compound & symmetry & case & method & remark & result & observed \\
\hline
Ca$_{2}$SrUO$_{6}$ & R-3 & - & HSE06 & - & theoretical minimum direct band gap 4.210 eV & - \\
SiCP$_{2}$ & P2/m & - & PBEsol & - & cell volume per atom 13.5 Å³ per atom & - \\
InGaS3 & Cmc21 & - & PBEsol+D3(BJ) & - & theoretical minimum direct band gap 1.823 eV & InGaS3 (P61): band gap 2.73 eV (imaging spectroscopic ellipsometry) \\
Co2Ni9As & P4/mmm & -0.8% biaxial strain in the (001) plane & PBEsol & - & strain component in the direction normal to (001) 0.929 % & - \\
PbZrS$_{3}$ & Pm-3m & - & LDA & doubtful & directionally averaged hole effective mass (harmonic mean) 0.747 m_e & - \\
CH$_{6}$F$_{6}$N$_{3}$Bi & R-3m & - & HSE06+D3 & - & ρ$_{calc}$ 3.517 g/cm^3; mean nearest-neighbour (NN) spacing 1.433 Å; length of lattice vector a 8.706 Å; c lattice constant 16.53 Å; mean bond length between the Bi site and its 6 nearest neighbours 1.997 Å & - \\
chalcopyrite CdSiP$_{2}$ & - & -1.5% equibiaxial strain in (001) & r2SCAN & - & directionally averaged hole effective mass (harmonic mean) 0.313 m_e; energy relative to the unstrained structure 3.262 meV atom⁻¹; average of the two in-plane principal stresses (tension taken as positive) -1.672 GPa & unstrained CdSiP2 (chalcopyrite, I-42d): hole mass 0.7 m_e \\
In$_{2}$Al$_{4}$N$_{5}$P & P3m1 & - & r2SCAN+D4 & - & DOS near E$_{F}$ (about ±0.4 eV) 0.043 states/eV per atom & - \\
La$_{2}$CoIr$_{3}$B$_{4}$C$_{2}$ & C222 & - & r2SCAN & - & ρ$_{calc}$ 10.62 g/cm^3; mean nearest-neighbour (NN) spacing 1.942 Å; length of lattice vector a 5.417 Å; c lattice constant 5.418 Å; mean bond length between the La site and its 20 nearest neighbours 3.079 Å & - \\
Cu$_{2}$BiMnSe$_{4}$ & I-42m & - & PBEsol+DMFT & - & highest long-lived on-site d-electron moment in the paramagnetic (PM) phase 4.154 Bohr magnetons; largest instantaneous d-shell moment m$_{inst}$ 4.237 Bohr magnetons & - \\
K5CuSb2 & R-3m & - & HSE06 & - & theoretical bandgap 1.36 eV & - \\
AgC$_{2}$N$_{3}$ & Pnma & +3% biaxial strain parallel to (001), zero out-of-plane strain & r2SCAN & doubtful & directionally averaged hole effective mass (harmonic mean) 1.206 m_e & - \\
CsRbSn$_{2}$O$_{3}$ & R-3m & applied [1-100]–[0001] shear of +1.2% & r2SCAN & - & directionally averaged hole effective mass (harmonic mean) 0.264 m_e; energy relative to the unstrained structure 0.186 meV atom⁻¹; shear stress σ$_{s}$ 0.186 GPa & - \\
Sc2TeSe & P4/mmm & - & r2SCAN & - & cell volume per atom 23.2 Å³ per atom & - \\
ordered Bi$_{2}$S$_{0.5}$Se$_{2.5}$ & C2/m & - & r2SCAN & - & theoretical bandgap 0.37 eV & - \\
Ca$_{2}$In & Cmc2$_{1}$ & - & MACE-MPA-0 (machine-learned potential) & doubtful: it relaxed to a cell whose proportions differ from the given one's by over 8% & cell volume per atom 34.1 Å³ per atom & Ca2In (Pnma): volume 32.53 Å³/atom (diffraction) \\
SrMg$_{2}$InGe & I4mm & pressurized to 4.5 GPa & r2SCAN & - & relative change in volume ΔV/V$_{0}$ -7.960 % & - \\
Y$_{4}$AsSb$_{2}$Se & Cmmm & - & r2SCAN & - & ρ$_{calc}$ 5.727 g/cm^3; mean nearest-neighbour (NN) spacing 2.982 Å & - \\
TaCo & P4/nmm & - & r2SCAN & - & DOS near E$_{F}$ (about ±0.2 eV) 0.726 states/eV per atom; Fermi velocity averaged over the Fermi surface 3.236 10⁵ m/s; spin polarization near E$_{F}$ -36.91 %; highest spin moment of any atom 1.547 Bohr magnetons & - \\
RuIrNi3Al5 & Cm & - & r2SCAN & - & cell volume per atom 13.5 Å³ per atom & - \\
Mn3GeTe4 & I-42m & - & r2SCAN & not the ground state & highest spin moment of any atom 4.585 Bohr magnetons & - \\
Mn$_{2}$CoSi$_{3}$ & Cmmm & under uniaxial strain of +3% in the [100] direction & PBEsol+DMFT & - & theoretical bandgap 0.00 eV & - \\
Mo$_{2}$WCo$_{3}$AlGe$_{2}$ & Pm & - & r2SCAN & - & DOS near E$_{F}$ (about ±0.2 eV) 0.858 states/eV per atom & - \\
Nb$_{2}$MnIn & P4/mmm & -0.5% equibiaxial strain in (001) & r2SCAN & - & length of lattice vector a 2.940 Å; c lattice constant 7.813 Å; ρ$_{calc}$ 8.742 g/cm^3; mean nearest-neighbour (NN) spacing 2.688 Å; shortest In–neighbor distance in the first coordination shell 2.940 Å; d$_{max}$ from In to its first coordination shell 3.128 Å & - \\
Cs$_{4}$CdSc$_{2}$Cl$_{12}$ & R-3m & - & PET-OMAD-S (machine-learned potential) & - & bulk elastic modulus 18 GPa & - \\
ScGaH$_{4}$F$_{2}$ & I4/mmm & - & B3PW91 & - & theoretical minimum direct band gap 4.151 eV & - \\
TaFeSb & P6$_{3}$mc & - & PBEsol & doubtful: the gap is so narrow that the bands may be crossed or inverted & theoretical minimum direct band gap 0.343 eV & - \\
Ba3SnO4 & Amm2 & - & SevenNet-0 (machine-learned potential) & - & formation energy from the elements -2.28 eV atom⁻¹ & - \\
Mg$_{4}$PtPdGe$_{2}$ & P-6m2 & - & PBEsol & - & DOS near E$_{F}$ (about ±0.2 eV) 0.238 states/eV per atom & - \\
AgInSeTe & R3m & +2.4% equibiaxial strain in (0001) & r2SCAN & - & strain component in the direction normal to (0001) -2.151 % & - \\
CuInTe2 & I-42d & -1% biaxial strain in the (001) plane & r2SCAN0 & - & theoretical bandgap 1.84 eV & unstrained CuInTe2 (chalcopyrite, I-42d): band gap 0.96 eV (300 K) \\
ordered Cd$_{0.25}$Zn$_{0.75}$Se$_{0.75}$Te$_{0.25}$ & R3m & - & MACE-MPA-0 (machine-learned potential) & - & cell volume per atom 26.7 Å³ per atom & - \\